Calculated properties

r²SCAN+rVV10 predicts that C26H28Cl2CuN4Se4 (P-1) has a quadrupole coupling size (Cl) of 25.3 MHz and a highest NQR line (Cl) of 12.8 MHz. DFT (r2SCAN) predicts that tetragonal Zr2IrIn (#123) has a formation energy of -0.65 eV per atom. DFT (r2SCAN) predicts that cubic NiIr5S8 (#216) has a reflectance (450 nm) of 45 %, a reflectance (550 nm) of 35 %, a reflectance (633 nm) of 33 % and a reflectance (650 nm) of 32 %. DFT (r2SCAN) predicts that hexagonal Zr2Mo3Ir (#194) has a mean Bader charge (Zr) of 1.53 e, a mean Bader charge (Mo) of -0.35 e and a mean Bader charge (Ir) of -1.99 e. DFT (r2SCAN) predicts that Ba3Ga8 (Immm) has an electrons per atom (filled shells, Ba 5p) of 5.9, a band centre from the Fermi level (filled shells, Ba 5p) of -13.61 eV, an electrons per atom (filled shells, Ga 4s) of 1.2, a band centre from the Fermi level (filled shells, Ga 4s) of -6.21 eV, an electrons per atom (filled shells, Ga 4p) of 2.4 and a band centre from the Fermi level (filled shells, Ga 4p) of -2.55 eV. DFT (r2SCAN) predicts that Sr2Au3Al5 (Ibam) has a volume of 21.2 Å³ per atom. DFT (r2SCAN) predicts that La8In2Bi (C2/m) has a reflectance (450 nm) of 55 %, a reflectance (550 nm) of 63 %, a reflectance (633 nm) of 65 % and a reflectance (650 nm) of 65 %. DFT (r2SCAN) gives monoclinic red prussiate of potash a nearest neighbours (C–N) of 1.16 Å, a nearest neighbours (Fe–C) of 1.91 Å and a nearest neighbours (K–N) of 2.78 Å. r²SCAN+rVV10 predicts that monoclinic C14H9BrN2O2 (#4) has an electrons per atom (filled shells, N 2p) of 3.5, a band centre from the valence band top (filled shells, N 2p) of -4.02 eV, an electrons per atom (filled shells, Br 4p) of 5.0 and a band centre from the valence band top (filled shells, Br 4p) of -2.16 eV. DFT (r2SCAN) predicts that CoSn6Sb (C2/m) has a quadrupole coupling size (Sb) of 123 MHz and a highest NQR line (Sb) of 34.2 MHz. hybrid DFT (HSE06) predicts that monoclinic C8H10CdCl2N4 (#7) has a calculated least direct gap of 4.93 eV and a calculated band gap with spin-orbit coupling of 4.93 eV. DFT (r2SCAN) gives monoclinic Hf4Se5S (#12) a width of hyperbolic range of 0.75 eV and a mean interband ε2 from 800 to 2500 nm of 3.5. DFT (r2SCAN) gives tetragonal Zn2NCl (#122) a calculated band gap of 2.24 eV. Measurements on Zn2NCl (Pna21) find a band gap of 3.21 eV. r²SCAN+U predicts that rhombohedral NaNiP3O9 (#146) has a field gradient Vzz (Na) of -0.72 ×10²¹ V/m², a field gradient's asymmetry (Na) of 0.00, a quadrupole coupling size (Na) of 1.80 MHz, a highest NQR line (Na) of 0.901 MHz, a field gradient Vzz (Ni) of 0.114 ×10²¹ V/m² and a field gradient's asymmetry (Ni) of 0.00. DFT (r2SCAN) predicts that hexagonal Ba6AmCl2F12 (#174) has a site moments (Am) of 6.19 μB. r²SCAN+U gives BaFe(PO4)(OH) (P212121) a distance to the next valence band of its spin of 0.00 eV. DFT (r2SCAN) gives monoclinic LiGd(CO3)2 (#15) a net magnetic moment of 0.70 μB per atom. DFT (r2SCAN) predicts that MgPdCuAu (Pmmm) has a field gradient Vzz (Mg) of 0.48 ×10²¹ V/m², a field gradient's asymmetry (Mg) of 0.97, a quadrupole coupling size (Mg) of 2.30 MHz, a highest NQR line (Mg) of 0.610 MHz, a field gradient Vzz (Pd) of -5.75 ×10²¹ V/m² and a field gradient's asymmetry (Pd) of 0.44. DFT (r2SCAN) gives orthorhombic Ta7Mo5 (#65) a mean Bader charge (Ta) of 0.26 e and a mean Bader charge (Mo) of -0.37 e. DFT (r2SCAN) predicts that Ca5Sn (Cmmm) has a reflectance (450 nm) of 44 %, a reflectance (550 nm) of 52 %, a reflectance (633 nm) of 51 % and a reflectance (650 nm) of 53 %. DFT (r2SCAN) gives ScMg2Pt2 (Pmmn) a plasma frequency of 4.52 eV, a rms Fermi velocity of 5.89 ×10⁵ m/s, a resistivity times mean free path of 15.1 ×10⁻¹⁶ Ω m², a lowest plasma frequency of 3.75 eV, a highest plasma frequency of 5.12 eV and a resistivity times mean free path along best axis of 12.5 ×10⁻¹⁶ Ω m². DFT (r2SCAN) predicts that monoclinic CsSbO2 (#15) has a gap slope with pressure of 61.1 meV/GPa, a calculated gap slope with log volume of -1.20 eV, a calculated least direct gap slope with log volume of -0.96 eV and a hydrostatic bulk modulus of 19.6 GPa. DFT (r2SCAN) predicts that orthorhombic Y4Ni3Sn (#25) has a width of hyperbolic range of 0.00 eV and a mean interband ε2 from 800 to 2500 nm of 34. hybrid DFT (HSE06) gives hexagonal SnBr2 (tin dibromide) (#176) a calculated least direct gap of 3.19 eV, a calculated band gap with spin-orbit coupling of 3.11 eV and a calculated least direct gap with spin-orbit coupling of 3.11 eV. Experimentally, SnBr2 (Pnma) has a band gap of 3.4 eV and a band gap of 3.5 eV (single crystal, 300 K, optical absorption).